Simulation summary

- Mg3MoO6 [R3], (10-17) surface: r2SCAN surface energy per unit area 1.12 J/m2
- Al₃Ga₅GeO₁₄ [C2/m], (20-3) surface plane: r2SCAN surface energy per unit area 1.31 J/m2
- Al₂O₇Si₂ [P-1]: r2SCAN bulk elastic modulus 264 GPa
- Li3DyAs2 [P-3m1]: HSE06 (remark: 4f levels left out) theoretical electronic band gap 0.59 eV
- AlCuGe₂P₄ [Pc]: r2SCAN average volume per atom 19.4 Å^3/atom
- Co₁₆Si₈Sr₅ [Cmmm]: r2SCAN ΔE_f -0.28 eV/atom
- rock-salt IRb: HSE06 average volume per atom 51.7 Å^3/atom [expt.: volume = 49.47 Å³/atom (diffraction)]
- Pb3Zr2TiO12 [P2/c]: HSE06 theoretical smallest valence-to-conduction band separation at the same k-point 1.90 eV
- CsCu₂S₄Ta [C2/m]: HSE06 density 5.10 g/cm^3, formation energy with respect to competing phases 139 meV per atom
- In2Sn7Te10 [P4/mmm], (102) surface: r²SCAN+rVV10 surface energy per unit area 0.36 J/m2
- Al₃₁CuSn₁₆Te₁₆ [P2]: HSEsol theoretical band gap in the presence of spin-orbit coupling 0.60 eV, density 4.28 g/cm^3, formation energy with respect to competing phases 94 meV per atom
- B₂₈LiN₂₈ [P-1]: r²SCAN+D4 modulus of rigidity 100 GPa, modulus of elasticity 245 GPa